Ag4O8SiSnZn2 (space group P1, triclinic), -1.6% biaxial strain in the (100) plane; evGW0@r²SCAN; calculated Eg (direct): 1.611 eV
LaO3Sc (space group Imma, orthorhombic); WC; calculated Eg (direct): 3.915 eV; vs measured: LaO3Sc (Pnma): band gap 6.0 eV (onset of optical conductivity)
α-GeSe (space group Pnma, orthorhombic), +0.75% uniaxial strain along [010]; DD-RSH-CAM; calculated Eg (direct): 1.353 eV; vs measured: unstrained GeSe (Pnma): smallest direct gap 1.15 eV (single crystal, room-temperature absorption)
ordered Mg0.5Hg0.5S (space group Cm, monoclinic), +1% biaxial strain in the (001) plane; mTASK; calculated Eg (direct): 2.430 eV
MgPbSnS3 (space group P3m1); GGA-PBEsol (remark: doubtful: the gap is so narrow that the bands may be crossed or inverted); calculated Eg (direct): 0.359 eV
C4H5N3O5 (space group P-1, triclinic); r²SCAN+D3(BJ); calculated Eg (direct): 2.866 eV
Cl2F3ISi (space group Cmce, orthorhombic); optB88-vdW; calculated Eg (direct): 2.463 eV
BeOsSi (space group I4mm); r²SCAN0; calculated Eg (direct): 3.272 eV
Hf2PtS2Se4 (space group Cm, monoclinic), -2% uniaxial strain along [001]; evGW0@r²SCAN; calculated Eg (direct): 1.811 eV
Ag2AsO6P (space group C2/m, monoclinic); HSE; calculated Eg (direct): 3.039 eV
BiSb3SeTe5, 2D sheet, +4% uniaxial strain in its plane, at right angles to a shortest lattice vector; HSE06@PBE; calculated Eg (direct): 1.296 eV
C12H12S4 (space group C2/m, monoclinic), at 4.5 GPa; HISS+SOC; calculated Eg (direct): 3.324 eV; hole conductivity effective mass (directional harmonic mean): 1.578 m₀
Ag4SnSiS2Te4 (space group Cm), +3.6% uniaxial strain along [010]; sX-LDA; calculated Eg (direct): 0.890 eV
C16H10ZnN4S4 (space group C2), +2% biaxial strain in the (010) plane; r²SCAN+D3(BJ)-ATM; calculated Eg (direct): 3.008 eV
HfS4Se (space group P2/m, monoclinic); r²SCAN+D3(BJ); calculated Eg (direct): 1.320 eV
Cd5ZnS3Se3 (space group P3m1), -2.25% biaxial strain in the (10-10) plane; WC; calculated Eg (direct): 0.502 eV
Mo3Se4Te2 (space group P3m1, trigonal), at 1 GPa; GW (G0W0 from r²SCAN); calculated Eg (direct): 1.211 eV
STe2Zn3 (space group P3m1, trigonal); M06-SX; calculated Eg (direct): 1.315 eV
CaO3Pd (space group P6_3mc, hexagonal), on the lattice of CaNiO3; AM05; calculated Eg (direct): 1.437 eV
Al2Ga4N5P (space group Cm, monoclinic), at 6 GPa; r²SCAN0; calculated Eg (direct): 2.105 eV; median optical transition energy E_med: 9.045 eV
GeLi10P2S12 (space group P4_2mc, tetragonal); HSE12s; calculated Eg (direct): 3.314 eV; hole conductivity effective mass (directional harmonic mean): 2.600 m₀
GaAlPAs (space group Pmm2); SCAN; calculated Eg (direct): 1.763 eV
AgGeInS4 (space group I-4, tetragonal); B1WC; calculated Eg (direct): 2.799 eV
α-CdO4U, +4.5% biaxial strain in the (0001) plane; PBEsol+D3(BJ); calculated Eg (direct): 2.133 eV